{"formula": "rock-salt BaS", "sg": "Fm-3m", "xc": "DFT (PBE)", "a [angstrom]": 6.443, "ρ_calc [g cm⁻³]": 4.206, "mean nearest-neighbour distance [angstrom]": 3.222, "minimum Ba–neighbor distance d_min [angstrom]": 3.222, "experiment": "a = 6.35 Å (rock salt, 298 K), density 4.25 g/cm³ (cubic, 298 K)"}
{"formula": "TiSi", "sg": "Cmmm", "case": "+3% biaxial strain in the (001) plane", "xc": "DFT (PBEsol)", "lowest zone-center optical phonon frequency (negative if imaginary) [cm⁻¹]": 139.6}
{"formula": "Mg2GeSiO6", "sg": "R3", "xc": "SevenNet-0 (machine-learned potential)", "arithmetic mean of the Voigt and Reuss shear moduli [GPa]": 93.68, "Young's modulus (Voigt–Reuss–Hill average) [GPa]": 238.7, "c11 [GPa]": 357.5, "c12 [GPa]": 140.3, "c13 [GPa]": 78.93, "c33 [GPa]": 293.7}
{"formula": "Zn3SeTe2", "sg": "C222", "xc": "DFT (r2SCAN)", "CBM effective mass [mₑ]": 0.09}
{"formula": "WNb2", "sg": "Fmmm", "xc": "SevenNet-0 (machine-learned potential)", "lowest zone-center optical phonon frequency (negative if imaginary) [cm⁻¹]": 76.33}
{"formula": "In6VGe2O9", "sg": "I4/mmm", "xc": "DFT (r2SCAN)", "net magnetic moment μ [Bohr magnetons per atom]": 0.17}
{"formula": "tetragonal BaMnPb2", "sg": "I4/mmm, tetragonal", "xc": "DFT-LDA", "net magnetic moment μ [Bohr magnetons per atom]": 0.00}
{"formula": "orthorhombic W2CoNi", "sg": "Pmmm, orthorhombic", "xc": "PET-OMat-S (machine-learned potential)", "ΔEf [eV atom⁻¹]": 0.06}
{"formula": "orthorhombic SiCO4", "sg": "C2221, orthorhombic", "case": "uniaxially strained by -3.6% along [001], zero transverse strain", "xc": "PBE+D3", "CBM effective mass [mₑ]": 0.58}
{"formula": "monoclinic MgCdSn2O4", "sg": "Pm, monoclinic", "case": "at 8 GPa", "xc": "HSE06@PBE", "theoretical band gap [eV]": 0.89}
{"formula": "orthorhombic TiTaAl2", "sg": "Pmmm, orthorhombic", "xc": "DFT (PBE)", "isotropic aggregate VS [km s⁻¹]": 3.119, "elastic Debye temperature θD [K]": 406.4}
{"formula": "trigonal Ga3Al3As2PSb3", "sg": "P31m, trigonal", "case": "ordered, space group P31m, 67% unlike pairs", "xc": "DFT-LDA", "remark": "doubtful: the gap is so narrow that the bands may be crossed or inverted", "theoretical band gap [eV]": 0.08}
{"formula": "BaHfN2", "sg": "R3m", "case": "+2.4% biaxial strain in the (0001) plane, other dimensions held", "xc": "DFT (PBEsol)", "static k value": 12.7}
{"formula": "Nb3Al3C5", "sg": "P63/mmc", "case": "at 5 GPa", "xc": "DFT (PBEsol)", "DOS near EF (about ±0.4 eV) [states/eV per atom]": 0.288}
{"formula": "hexagonal LaRu3Si2", "sg": "P6/mmm, hexagonal", "case": "at 4 GPa", "xc": "DFT (r2SCAN)", "remark": "doubtful: it relaxed to a cell whose proportions differ from the given one's by over 8%", "lowest zone-center optical phonon frequency (negative if imaginary) [cm⁻¹]": 62.96}
{"formula": "3R delafossite YCuO2", "case": "uniaxially strained by +1% along [0001], zero transverse strain", "xc": "DFT (PBEsol)", "mean nearest-neighbour distance [angstrom]": 1.932, "minimum first-shell coordination distance d_min of Cu [angstrom]": 1.817, "maximum first-shell bond length around copper [angstrom]": 1.817}
{"formula": "triclinic AuO2F6", "sg": "P-1, triclinic", "xc": "r2SCAN+D3(BJ)", "atomic volume [A^3/atom]": 12.5, "experiment": "volume 13.27 Å³/atom (diffraction)"}
{"formula": "Ba2YInSe5", "sg": "Cmc21", "case": "+3% biaxial strain in the (001) plane", "xc": "DFT (PBEsol)", "atomic volume [A^3/atom]": 29.9, "experiment": "unstrained Ba2YInSe5 (Cmc21): volume 29.37 Å³/atom (153 K, diffraction)"}
{"formula": "tetragonal Ba2SnTiO6", "sg": "P4mm, tetragonal", "xc": "SevenNet-0 (machine-learned potential)", "atomic volume [A^3/atom]": 14.1}
{"formula": "tetragonal Sr3HfTi2O9", "sg": "P4/mmm, tetragonal", "case": "(110)-plane biaxial strain: -0.8%", "xc": "DFT (r2SCAN)", "a [angstrom]": 3.989, "lattice parameter c [angstrom]": 11.80, "ρ_calc [g cm⁻³]": 6.027, "mean nearest-neighbour distance [angstrom]": 2.120, "minimum first-shell coordination distance d_min of Ti [angstrom]": 1.909, "maximum first-shell bond length around titanium [angstrom]": 1.994}
{"formula": "Li2AgGe", "sg": "R-3m", "xc": "DFT (PBE)", "atomic volume [A^3/atom]": 15.6, "experiment": "volume 15.20 Å³/atom (150 K, diffraction)"}
{"formula": "orthorhombic TiGeO4", "sg": "Cmmm, orthorhombic", "case": "same cell size and shape as SiGeO4", "xc": "rSCAN", "theoretical Eg^dir [eV]": 2.007}
{"formula": "trigonal MnFe5Se6", "sg": "P-3m1, trigonal", "case": "(0001)-plane biaxial strain: +2.4%", "xc": "DFT (PBE)", "theoretical band gap [eV]": 0.00}
{"formula": "AlOCl", "sg": "Pmmn", "xc": "PBE+D3(BJ)", "theoretical Eg^dir [eV]": 5.993}
{"formula": "cubic NbMnCoGa", "sg": "F-43m, cubic", "xc": "DFT (PBEsol)", "atomic volume [A^3/atom]": 12.7}
{"formula": "hexagonal Lu2InGaO6", "sg": "P-6m2, hexagonal", "xc": "DFT (r2SCAN)", "CBM effective mass [mₑ]": 0.35}
{"formula": "monoclinic LiPSe2", "sg": "C2/m, monoclinic", "xc": "rSCAN", "remark": "doubtful: it includes the strain energy of another functional's geometry", "ΔEf [eV atom⁻¹]": -0.56}
{"formula": "rhombohedral NaAgClBr", "sg": "R3m, rhombohedral", "case": "+3% (0001) biaxial strain, out-of-plane dimension fixed", "xc": "DFT (PBE)", "static k value": 15.9}
{"formula": "LiInIr4O8", "sg": "F-43m", "xc": "SevenNet-0 (machine-learned potential)", "c11 [GPa]": 107.2, "c12 [GPa]": 113.3, "c44 [GPa]": 28.40}
{"formula": "orthorhombic YRe2SiC", "sg": "Cmcm, orthorhombic", "xc": "rSCAN", "DOS near EF (about ±0.2 eV) [states/eV per atom]": 0.416}
{"formula": "tetragonal K2OsCl5Br", "sg": "I4mm, tetragonal", "case": "(001)-plane biaxial strain: +3%", "xc": "DFT (PBE)", "atomic volume [A^3/atom]": 29.2}
{"formula": "trigonal ReSSe", "sg": "P-3m1, trigonal", "case": "(0001)-plane biaxial strain: -1%", "xc": "PBE+D3(BJ)", "remark": "doubtful", "energy difference ΔE with respect to the unstrained lattice [meV/atom]": 1.878}